1. CoRuZr2 [P4/mmm]: DFT (r2SCAN) volume 16.9 Å³ per atom
2. Cl8Na2ReTl [P2/m]: r²SCAN+rVV10 volume 25.7 Å³ per atom
3. GeMgPt4Zn2 [P4/mmm]: DFT (r2SCAN) volume 14.7 Å³ per atom
4. fcc Nd [Fm-3m]: DFT (r2SCAN) volume 35.5 Å³ per atom [experimental value: Nd (P63/mmc): volume 34.18 Å³/atom (diffraction)]
5. K4Pa3Te8U [R-3m]: r²SCAN+rVV10 volume 35.5 Å³ per atom
6. K6CdF8 [Fm-3m]: DFT (r2SCAN) volume 19.6 Å³ per atom
7. AsMnSe [P21/c]: DFT (r2SCAN) volume 21.0 Å³ per atom
8. La6MgZn5 [Immm]: DFT (r2SCAN) volume 27.1 Å³ per atom